DFT results

With PBEsol, we obtain for Ga3AlAs4 (I-42m) (+2% uniaxial strain along [100]) a lowest optical phonon at the zone centre (negative if imaginary) of 75.09 cm⁻¹.
Calculations on ordered ZnTe0.75Se0.25 (P-43m, #215) with PBEsol yield an energy of formation of -0.45 eV/atom.
Calculations on zincblende cadmium sulphide (F-43m, #216) with LDA yield a volume of 24.2 Å³/atom. As measured, CdS (F-43m) has a volume of 24.81 Å³/atom (diffraction).
With PBE, we obtain for MoCr2N3 (Immm, #71) a density of states within about 0.2 eV of the Fermi level of 0.397 states/eV per atom, a spin polarisation near the Fermi level of -7.22 % and a largest spin moment on one atom of 2.481 μB.
With MEAM (force field), we obtain for AlN (F-43m) (-0.8% biaxial strain in the (001) plane) an energy relative to the unstrained cell of 0.817 meV/atom and a mean in-plane stress, positive in tension of -1.606 GPa.
Calculations on Pd4Fe2GeSi (P4/mmm, #123) with LDA (remark: not the ground state) yield a volume of 13.1 Å³/atom.
With PBEsol, we obtain for manganese telluride (MnTe) (P63/mmc, #194) (+2.4% (0001) biaxial strain) (remark: doubtful) a density of states within about 0.2 eV of the Fermi level of 0.144 states/eV per atom.
Calculations on PbCdO2 (P4mm, #99) with r2SCAN+rVV10 (remark: doubtful: it includes the strain energy of another functional's geometry) yield an energy of formation of -1.12 eV/atom.
With PBE, we obtain for ordered Mg0.4Zn0.6O (R3m, #160) (-0.8% (0001) biaxial strain) an energy relative to the unstrained cell of 1.314 meV/atom and a mean in-plane stress, positive in tension of -1.959 GPa.
With PBEsol, we obtain for SnAsGe2 (Pmm2, #25) (under 8 GPa pressure) a volume of 19.1 Å³/atom.
Calculations on Cu3ZrO4 (P2/m, #10) (under 1.5 GPa pressure) with SCAN yield a largest spin moment on one atom of 0.636 μB.
With PBEsol, we obtain for Al5WTi2 (Pmm2, #25) ((001) biaxial strain, ε_∥ = +2%, ε_⊥ = 0) a density of states within about 0.2 eV of the Fermi level of 0.583 states/eV per atom, an energy relative to the unstrained cell of 9.938 meV/atom and a mean in-plane stress, positive in tension of 5.146 GPa.
With PBE, we obtain for Ti3SrBa2O9 (Amm2, #38) a lattice constant a of 3.964 Å, a lattice constant b of 17.12 Å, a lattice constant c of 5.752 Å, a density of 5.529 g/cm³ and a mean distance to the nearest neighbour of 2.062 Å.
Calculations on Co3Ni4Ge4 (P3m1) (-1% biaxial strain in the (11-20) plane) with PBEsol yield a density of states within about 0.4 eV of the Fermi level of 0.826 states/eV per atom, an energy relative to the unstrained cell of 2.131 meV/atom and a mean in-plane stress, positive in tension of -2.959 GPa.
Calculations on WGeSi (I4mm, #107) (under 6 GPa pressure) with r2SCAN yield a density of states within about 0.2 eV of the Fermi level of 0.094 states/eV per atom.
With rev-vdW-DF2, we obtain for Al3B5As8 (Pm, #6) a mean distance from the As site to its first shell of neighbours of 2.150 Å.
Calculations on 2H-MoTe2 (P63/mmc) (-1% uniaxial strain along [11-20]) with vdW-DF-cx yield a calculated band gap of 0.72 eV. When unstrained MoTe2 (2H hexagonal, P63/mmc) is measured, the band gap is 0.83 eV.
Calculations on RuCo3Si4 (R3) with AM05 yield a density of states within about 0.2 eV of the Fermi level of 0.730 states/eV per atom and a largest spin moment on one atom of 0.000 μB.
With PBEsol, we obtain for SnSi2O6 (C222, #21) a volume of 16.3 Å³/atom.
With PBE, we obtain for NbW2VS8 (P3m1, #156) (+2.25% (0001) biaxial strain) (remark: doubtful: the average over energy may be far from the value at the Fermi level itself, and can even change the other way) a density of states within about 0.4 eV of the Fermi level of 0.320 states/eV per atom and a spin polarisation near the Fermi level of -11.81 %.
With LDA, we obtain for tetragonal germania (shear strain of +6.75% between the [100] and [001] directions) a calculated band gap of 1.28 eV. Experimentally, unstrained GeO2 (rutile, P42/mnm) has a band gap of 4.68 eV (10 K, optical absorption).
Calculations on ZnMgSSe (P3m1, #156) (+1.6% axial strain in the [0001] direction) with PBEsol yield a lattice constant a of 3.964 Å, a lattice constant c of 13.31 Å, a density of 3.679 g/cm³, a mean distance to the nearest neighbour of 2.406 Å, a shortest distance from Se to its first shell of neighbours of 2.450 Å and a longest distance from Se to its first shell of neighbours of 2.598 Å.
With GW (G0W0@PBE), we obtain for WSSe (P-3m1, #164) (shear strain of +1.5% between the [1-100] and [11-20] directions) a calculated smallest direct gap of 2.173 eV. In the lab, WSSe (alloy, P63/mmc) shows an optical gap of 1.77 eV (1 layer, micro-photoluminescence peak).
With EAM (force field), we obtain for PtCo3Fe2 (Cmmm, #65) (-1.6% (100) biaxial strain) an energy relative to the unstrained cell of 7.672 meV/atom and a mean in-plane stress, positive in tension of -6.980 GPa.